DFT results

| Formula | Space group | System | Method | Volume [Å³ per atom] | measured |
|---|---|---|---|---|---|
| Ga3Al3P2Sb4 | P3m1 | -0.75% uniaxial strain along [11-20] | r²SCAN | 26.0 | - |
| NbVF6 | I4/mmm | +1.5% biaxial strain in the (001) plane | MACE-MPA-0 (machine-learned potential) | 17.5 | - |
| MnFeZn4 | P4/mmm, No. 123 | -0.8% uniaxial strain along [100] | PBEsol | 12.8 | - |
| B2CS | I-42d, No. 122 | - | PET-OMat-S (machine-learned potential) | 8.9 | - |
| BaCu2O2 | I41/amd | - | PET-MAD-S 1.6 (machine-learned potential) | 16.5 | volume 16.48 Å³/atom (diffraction) |
| ScSe | P-6m2, No. 187 | - | PBEsol | 19.9 | ScSe (Fm-3m): volume 20.09 Å³/atom (diffraction) |
| NiGe2 | Pnnm, No. 58 | - | r2SCAN+rVV10 | 15.2 | - |
| ordered Ge0.5Si0.5C | R3m, No. 160 | at 5 GPa | LDA | 11.1 | - |
| GaAl4N2As3 | R3m, No. 160 | +1.5% biaxial strain in the (0001) plane | HSE06 | 17.9 | - |
| MgYCu2 | Fm-3m | - | TM | 17.7 | - |
| Mg2Zn2TeS3 | Cm, No. 8 | - | SevenNet-0 (machine-learned potential) | 23.8 | - |
| Ge3Si2C | P3m1, No. 156 | - | PBEsol | 18.1 | - |
| Hg2ZnSeTe2 | Imm2 | at 3 GPa | Stillinger-Weber (force field) | 28.2 | - |
| In2H2I3Br | Fmm2 | - | PBEsol | 29.7 | - |
| Co3PdNi8 | C2/m, No. 12 | - | PBEsol | 10.8 | - |
| corundum-type In2O3 | - | +0.75% biaxial strain in the (11-20) plane | PET-OMAD-S+D3(BJ) (machine-learned potential) | 12.7 | unstrained In2O3 (R-3c): volume 12.61 Å³/atom (diffraction) |
| C40 CrSi2 | - | - | MACE-MPA-0 (machine-learned potential) | 11.9 | volume 12.02 Å³/atom (diffraction) |
| ZrPb | Cmcm | - | HSE06 | 24.5 | - |
| Cs2ZrBrCl5 | Cm, No. 8 | - | PBEsol | 31.1 | - |
| Hf3VC2N2 | P4mm, No. 99 | - | PBEsol | 11.2 | - |
| 1T-HfS2 | - | - | r2SCAN+D3(BJ)-ATM | 22.6 | - |
| TiCo4Cu3 | I4/mmm, No. 139 | - | SOGGA | 11.1 | - |
| Sr3MgGe2 | Pn-3m, No. 224 | - | r²SCAN | 34.1 | - |
| Ta | Im-3m | - | MACE-MPA-0 (machine-learned potential) | 18.3 | volume 18.01 Å³/atom (diffraction) |